DFT results

Crystal & Space group & System & Functional & Remark & Result & measured \\
\hline
Mo2Pt2Se5Te3 & P3m1 & - & OFR2 & doubtful: it includes the strain energy of another functional's geometry & formation energy -0.27 eV per atom & - \\
AuC6F5 & Cmcm & - & rev-vdW-DF2 & - & onset of strong absorption (10 per μm) 2.449 eV; reflectance at 589 nm 16.78 %; refractive index at 589 nm 2.388; extinction coefficient at 589 nm 0.000; refractive index at 193 nm 1.463; extinction coefficient at 193 nm 0.651 & - \\
Mn4CuGaC2 & P-6m2 & - & SCAN & - & density of states within about 0.2 eV of the Fermi level 0.314 states/eV per atom; spin polarisation near the Fermi level -46.47 %; largest spin moment on one atom 2.881 μB & - \\
SrNiO2 & Cmcm & - & PBEsol+DMFT & - & largest lasting moment of a d shell in the paramagnet 1.883 μB; largest instantaneous moment of a d shell 1.919 μB & - \\
Sr2Mg2ZnAu3Al4 & Cm & - & DFT (r2SCAN) & - & formation energy -0.54 eV per atom & - \\
HfZr2S5Te & P1 & ordered P1 structure with 56% unlike-atom pairs & HSE06+D3 & - & density 4.801 g/cm³; mean distance to the nearest neighbour 2.577 Å; lattice constant a 6.404 Å; lattice constant b 7.323 Å; lattice constant c 9.726 Å & - \\
PbO2 & Fm-3m & - & WC & - & density of states within about 0.2 eV of the Fermi level 0.302 states/eV per atom; mean Fermi velocity 2.068 10⁵ m/s & - \\
Ti3GaC & Pm-3m & - & HSEsol+SOC & - & bulk modulus 182 GPa & - \\
NbCo4Pt & F-43m & - & DFT (r2SCAN) & doubtful & volume 12.6 Å³ per atom & - \\
MoAlO2 & R-3m & at 16 GPa & PBEsol+DMFT & - & largest lasting moment of a d shell in the paramagnet 0.058 μB; largest instantaneous moment of a d shell 1.604 μB; mass enhancement of the quasiparticles 1.106 & - \\
Ca2LaTaO6 & P21/c & - & DFT-PBEsol & - & calculated band gap 3.88 eV & - \\
Mn2B & I4/mcm & under 2 GPa pressure & PET-OMAD-S (machine-learned potential) & - & volume 8.4 Å³ per atom & Mn2B (I4/mcm) at ambient pressure: volume 9.29 Å³/atom (diffraction) \\